{"formula": "V6Mg4N12Te", "sg": "I-43m, no. 217", "xc": "DFT (r2SCAN)", "shear modulus [GPa]": 38, "Young's modulus [GPa]": 101}
{"formula": "TiZrPb2O6", "sg": "I4mm, no. 107", "xc": "DFT (r2SCAN)", "electronic permittivity by r2SCAN": 6.02, "measured": "PbZr0.5Ti0.5O3 (perovskite, P4mm): electronic permittivity = 5.64 (film, spectroscopic ellipsometry)"}
{"formula": "Li3BC2", "sg": "C2/m, no. 12", "xc": "DFT (r2SCAN)", "formation energy [eV per atom]": -0.2}
{"formula": "LiNbO3-type ZnSnO3", "sg": "R3c", "case": "(11-20) surface", "xc": "DFT (r2SCAN)", "ionization energy [eV]": 7.2}